Benchmark for Bi2(SeO4)(TeO3)2 (C2/c)

Density
- calculated, r2SCAN+rVV10: 6.73 g/cm³
- calculated, r2SCAN: 6.49 g/cm³
- expt.: 6.807 g/cm³ (calculated from unit cell, X-ray)

Volume
- calculated, r2SCAN+rVV10: 14.99 Å³/atom
- calculated, r2SCAN: 15.56 Å³/atom
- expt.: 14.83 Å³/atom (173 K, diffraction)